First-principles data

| compound | symmetry | case | theory | volume [A^3/atom] | measured |
|---|---|---|---|---|---|
| half-Heusler YPdBi | F-43m | - | PET-MAD-S 1.6 (machine-learned potential) | 24.9 | - |
| ordered Mg0.5Zn0.5O | P4/mmm, tetragonal | - | PBE | 10.1 | - |
| PbAs2S4 | Pnma, orthorhombic | ε_biax = -0.75% in the (010) plane | PBE | 23.2 | unstrained PbAs2S4 (Pnma): volume 23.16 Å³/atom (diffraction) |
| Ta3VS10 | Pmm2 | at 3 GPa | optB88-vdW | 21.3 | - |
| RuAl7 | C2/m, monoclinic | 3 GPa | PET-MAD-S 1.6 (machine-learned potential) | 14.4 | - |
| ordered Ge0.875Si0.125 | P3m1, trigonal | - | Tersoff (force field) | 22.3 | - |
| TiMoSe4 | P-6m2, hexagonal | - | rev-vdW-DF2 | 21.2 | - |
| WN | P6_3mc, hexagonal | ε_biax = +1% in the (0001) plane | MACE-MPA-0 (machine-learned potential) | 12.0 | unstrained WN (P-6m2): volume 10.23 Å³/atom (diffraction) |
| WTiS2Te2 | P3m1 | - | PBE+D3(BJ) | 21.1 | - |
| LiMo3S6 | P-3m1, trigonal | 4.5 GPa | PBE+D3(BJ) | 15.0 | - |
| Sc3AlN4 | R-3m | - | MACE-MPA-0 (machine-learned potential) | 10.7 | - |
| LiGdGeO4 | Pnma, orthorhombic | - | PBE+U | 13.5 | - |
| Sc2Ru3Cu3C2 | P-4m2 | - | PET-MAD-S 1.6 (machine-learned potential) | 12.9 | - |
| TaS2 | R-3m, rhombohedral | - | LDA | 18.5 | TaS2 (Fmm2): volume 35.06 Å³/atom (diffraction) |
| TaRu2Al | P4/mmm, tetragonal | - | LDA | 14.2 | - |
| ordered Si0.5Ge0.5 | P3m1, trigonal | - | rev-vdW-DF2 | 22.0 | - |
| rock-salt PbSe | Fm-3m, cubic | - | r2SCAN | 29.4 | volume 28.45 Å³/atom (120 K, diffraction) |
| Cd3Mn2Te5 | R-3m, rhombohedral | FM | RPBE | 28.2 | - |
| Mo4S5Se3 | Pm | -0.8% biaxial strain in the (001) plane | PET-MAD-S 1.6+D3(BJ) (machine-learned potential) | 18.7 | - |
| Ti2W2AlC3 | P3m1, trigonal | ε_biax = +1% in the (0001) plane | r2SCAN | 12.1 | - |
| NaLaZr2O6 | P4/mmm, tetragonal | 12 GPa | revPBE+U | 13.4 | - |
| InB3N2P2 | P3m1 | - | PET-OMat-S (machine-learned potential) | 11.4 | - |
| ordered Cd0.5Zn0.5Se0.5Te0.5 | I-4m2, tetragonal | - | PBE | 29.6 | - |
| ordered Si0.5Sn0.5 | P3m1, trigonal | - | GFN1-xTB (tight binding) | 27.2 | - |
| IrSi | F-43m, cubic | 12 GPa | PBEsol | 17.4 | IrSi (Pnma) at ambient pressure: volume 13.99 Å³/atom (diffraction) |
| cubic WO3 | - | - | AM05 | 13.8 | WO3 (P21/c): volume 13.22 Å³/atom (diffraction) |
| HfPt2NiSi4 | Pm | - | r2SCAN | 15.4 | - |
| ordered PbS0.25Se0.5Te0.25 | R3m, rhombohedral | ε_biax = +0.5% in the (0001) plane | PBE | 30.7 | - |
| PdNi | Imma, orthorhombic | - | SevenNet-l3i5 (machine-learned potential) | 13.4 | - |
| Sn2PbSi5 | Pm, monoclinic | ε_biax = +1.2% in the (001) plane | PBE | 26.8 | - |
| PbSi3C2Ge2 | P3m1, trigonal | 4 GPa | MACE-MPA-0 (machine-learned potential) | 15.9 | - |
| Sn7C | P-43m, cubic | ε_biax = -3% in the (001) plane | r2SCAN | 29.0 | - |